With vdW-DF-cx, we obtain for silver tungsten selenide (Ag$_{2}$WSe$_{4}$) (space group I$\bar{4}$2m) a formation energy from the elements of -0.1 eV atom⁻¹. With r²SCAN, we obtain for RbBr$_{2}$F (space group P4/mmm) a formation energy from the elements of -1.5 eV atom⁻¹. Calculations on copper technetium oxide (CuTcO$_{4}$) (space group Cmcm) with r2SCAN+rVV10 yield a formation energy from the elements of -1.3 eV atom⁻¹. Calculations on intermetallic Ca$_{3}$Ir (space group Pm$\bar{3}$m) with GGA-PBE yield a formation energy from the elements of 0.0 eV atom⁻¹. With r²SCAN, we obtain for intermetallic BaAcAl$_{4}$ (space group P6/mmm) a formation energy from the elements of -0.4 eV atom⁻¹. With GGA-PBE, we obtain for intermetallic PtBe (space group Cmcm) a formation energy from the elements of -0.7 eV atom⁻¹. In experiments on CsNO2 (Pm-3m), the formation enthalpy is -85 kcal/mol (298 K). With r2SCAN+rVV10, we obtain for CsNO$_{2}$ (space group P2$_{1}$/c) a formation energy from the elements of -1.1 eV atom⁻¹. Calculations on TiNb4NiSn2 (space group I4/mcm) with r²SCAN yield a formation energy from the elements of -0.3 eV atom⁻¹. Measurements on MnCo2Ge (Fm-3m) find a formation enthalpy of -0.3275 eV/atom (powder, 298 K, high-temperature direct synthesis calorimetry). Calculations on Heusler MnCo$_{2}$Ge with r²SCAN yield a formation energy from the elements of -0.3 eV atom⁻¹. Calculations on MgRh2Sn (space group Fm-3m) with r²SCAN yield a formation energy from the elements of -0.7 eV atom⁻¹. Calculations on InZnIO$_{6}$ (space group P312) with r2SCAN+rVV10 yield a formation energy from the elements of -1.1 eV atom⁻¹. With r2SCAN+U, we obtain for copper chromium oxide (CuCr$_{2}$O$_{7}$) (space group C2/c) a formation energy from the elements of -1.4 eV atom⁻¹. With GGA-PBE, we obtain for barium ruthenium germanide (BaRu$_{2}$Ge$_{2}$) (space group I4/mmm) a formation energy from the elements of -0.4 eV atom⁻¹. Calculations on ZrP (space group Fm-3m) with r2SCAN+rVV10 yield a formation energy from the elements of -1.5 eV atom⁻¹. With r2SCAN+rVV10, we obtain for Sc$_{4}$O$_{4}$SeS (space group P6$_{3}$/mmc) a formation energy from the elements of -3.3 eV atom⁻¹. With r2SCAN+rVV10, we obtain for ScCsCl$_{2}$F$_{2}$ (space group P4/mmm) a formation energy from the elements of -3.3 eV atom⁻¹. Calculations on silver antimonide (Ag$_{7}$Sb) (space group Pmmn) with r²SCAN yield a formation energy from the elements of 0.0 eV atom⁻¹. With GGA-PBEsol, we obtain for intermetallic LuPa$_{9}$ (space group P4/nmm) a formation energy from the elements of 0.1 eV atom⁻¹. With r²SCAN, we obtain for elpasolite AlNaK$_{2}$H$_{6}$ a formation energy from the elements of -0.3 eV atom⁻¹. Calculations on thulium silver sulfide (TmAgS$_{2}$) (space group I4$_{1}$md) with r²SCAN yield a formation energy from the elements of -1.6 eV atom⁻¹. With r2SCAN+rVV10, we obtain for BeSbF$_{5}$ (space group P4/n) a formation energy from the elements of -2.9 eV atom⁻¹. Calculations on intermetallic HfZr$_{2}$Ga$_{5}$Bi$_{2}$ (space group I4/mmm) with r²SCAN yield a formation energy from the elements of -0.5 eV atom⁻¹. Calculations on lithium gallium oxide (LiGa$_{3}$O$_{5}$) (space group C2/m) with r²SCAN yield a formation energy from the elements of -2.0 eV atom⁻¹. Calculations on mercury tin fluoride (HgSnF$_{6}$) (space group R$\bar{3}$) with rev-vdW-DF2 yield a formation energy from the elements of -2.1 eV atom⁻¹. Calculations on PbSbF5 (space group Pbcm) with r²SCAN yield a formation energy from the elements of -2.5 eV atom⁻¹. Experiment gives PbF4 (I4/mmm) a formation enthalpy of -225 kcal/mol, or -1.95 eV/atom (298 K). With r²SCAN, we obtain for PbF4 (space group I4/mmm) a formation energy from the elements of -2.0 eV atom⁻¹. Calculations on Sr$_{3}$H$_{10}$B$_{2}$F$_{2}$ (space group P$\bar{1}$) with r²SCAN yield a formation energy from the elements of -1.1 eV atom⁻¹. Calculations on SnGeS$_{2}$ (space group P2$_{1}$/m) with vdW-DF3-opt2 yield a formation energy from the elements of -0.4 eV atom⁻¹. With r²SCAN, we obtain for yttrium magnesium silicide (YMgSi) (space group I4/mmm) a formation energy from the elements of -0.6 eV atom⁻¹. With r²SCAN, we obtain for nickel gallium antimonide (Ni$_{3}$GaSb) (space group P$\bar{6}$m2) a formation energy from the elements of -0.3 eV atom⁻¹. Experiment gives Li2SO4 (A) a formation enthalpy of -342.8 kcal/mol (298 K). With r²SCAN, we obtain for Li$_{2}$SO$_{4}$ (space group Cmcm) a formation energy from the elements of -2.0 eV atom⁻¹. Calculations on zirconium tin tungsten sulfide (ZrSnW$_{2}$S$_{6}$) (space group P6$_{3}$/m) with r²SCAN yield a formation energy from the elements of -1.0 eV atom⁻¹.